Calculated properties

crystal, symmetry, system, theory, remark, calculated VBM–CBM gap [eV], observed
NiAs-type chromium antimonide, -, -, PBE, -, 0.00, "band gap 0 eV (metallic, no gap)"
LiSc3, Immm, -, PBEsol, -, 0.00, -
ordered LiTa0.5Nb0.5O3(11-20), R-3, slab thickness = 7.7 Å, HSE06@PBE, "doubtful: the cells may differ in a second way, such as a distortion that only some of them made, so their differences needn't come from the stated change", 4.72, -
In2GaAlN4, P3m1, "(11-20) surface, 6.7 Å film", TPSS, -, 1.03, -